Simulation summary

At the DFT-PBEsol level, SnGe2SiO8 (Imm2) (+3% biaxial strain in the (100) plane) shows a cell volume per atom of 10 Å3/atom.
According to PBE+D3(BJ), S (P3221) (remark: doubtful) has a cell volume per atom of 23 Å3/atom. In the lab, S (Fddd) shows a volume of 25.52 Å³/atom (diffraction).
According to PBEsol+D3, cubic LaAlO3 (at 6 GPa) has a cell volume per atom of 10 Å3/atom. In the lab, LaAlO3 (Pm-3m) at ambient pressure shows a volume of 11.11 Å³/atom (diffraction).
According to RPBE, rock-salt HfN has a cell volume per atom of 12 Å3/atom. In experiments on it, the volume is 11.53 Å³/atom (diffraction).
According to DFT (LDA), ordered Si0.5Ge0.25Sn0.25 (P3m1) has a cell volume per atom of 24 Å3/atom.
According to PET-OMAD-S (machine-learned potential), HfTaTi2Si4 (Pmmm) has a cell volume per atom of 15 Å3/atom.
According to WC, Ni2Ge (P63/mmc) (-2% biaxial strain in the (0001) plane) has a cell volume per atom of 11 Å3/atom.
At the AM05 level, ordered ScIn0.5Al0.5O3 (R3) shows a cell volume per atom of 11 Å3/atom.
According to PET-OMat-S+D3(BJ) (machine-learned potential), ordered Ba0.5Ca0.5TiO3 (Fm-3m) has a cell volume per atom of 12 Å3/atom.
According to DFT-r2SCAN, SnWO5 (Pmc2_1) (uniaxially strained by -1% along [001]) has a cell volume per atom of 16 Å3/atom.
According to MS2, KMgNdHg (F-43m) has a cell volume per atom of 32 Å3/atom.
According to PET-MAD-S 1.6 (machine-learned potential), ZrWMo2N4 (P2/m) (+2% biaxial strain parallel to (010)) has a cell volume per atom of 11 Å3/atom.
According to MACE-MPA-0 (machine-learned potential), ThB6 (Pm-3m) (-1.6% biaxial strain parallel to (001)) has a cell volume per atom of 10 Å3/atom. As measured, unstrained ThB6 (Pm-3m) has a volume of 9.94 Å³/atom (diffraction).
At the PET-OMat-S (machine-learned potential) level, GaAs (P6_3/mmc) shows a cell volume per atom of 20 Å3/atom. In experiments on GaAs (F-43m), the volume is 22.59 Å³/atom (diffraction).
According to DFT (LDA), MgPt3N3F3 (Pm) has a cell volume per atom of 13 Å3/atom.
According to DFT-PBEsol, ordered Ta0.25Nb0.75O2 (C2/m) (at 5 GPa) has a cell volume per atom of 11 Å3/atom.
At the DFT-PBE level, ordered BaTiSe1.5Te1.5 (P-6m2) (at 2 GPa) shows a cell volume per atom of 28 Å3/atom.
According to DFT-r2SCAN, Au2O3 (Fdd2) has a cell volume per atom of 13 Å3/atom. Experiment gives it a volume of 12.95 Å³/atom (diffraction).
At the DFT-PBE level, Hf2ZrTaO8 (C222) shows a cell volume per atom of 14 Å3/atom.
According to PET-OMat-S (machine-learned potential), NiPt (P-6m2) (uniaxially strained by +3.6% along [0001]) has a cell volume per atom of 14 Å3/atom.
At the DFT-PBE level, Mg2CrCo5B2 (P4/mbm) shows a cell volume per atom of 11 Å3/atom.
At the revTPSS level, B2 RuAl (-1.2% biaxial strain parallel to (001)) shows a cell volume per atom of 13 Å3/atom. Measurements on unstrained RuAl (Pm-3m) find a volume of 13.39 Å³/atom (diffraction).
At the MACE-MPA-0 (machine-learned potential) level, SnSiO4 (R-3m) shows a cell volume per atom of 23 Å3/atom.
At the DFT-PBEsol level, ordered Hf0.5Zr0.5O2 (Pmmn) (-1.5% biaxial strain parallel to (001)) shows a cell volume per atom of 11 Å3/atom.
At the DFT-PBE level, YScN2 (P3m1) (+3% uniaxial strain along [0001]) shows a cell volume per atom of 13 Å3/atom.
At the PET-OMat-S (machine-learned potential) level, VTiCN (R3m) shows a cell volume per atom of 9 Å3/atom.
According to rSCAN, ordered W0.4Mo0.6 (R-3m) has a cell volume per atom of 16 Å3/atom.
According to DFT-PBEsol, CaAl2Si2-type BaCd2As2 has a cell volume per atom of 27 Å3/atom.
At the DFT-PBEsol level, TaW2 (I4/mmm) shows a cell volume per atom of 16 Å3/atom.
At the PBE+D3(BJ) level, ordered In0.5Ga0.5S (P-6m2) (uniaxially strained by -1.2% along [0001]) shows a cell volume per atom of 23 Å3/atom.
According to DFT-PBEsol, GeSiN2O (Cm) (-1.5% biaxial strain parallel to (001)) has a cell volume per atom of 12 Å3/atom.
At the DFT (LDA) level, In3PAs2 (I-4m2) shows a cell volume per atom of 27 Å3/atom.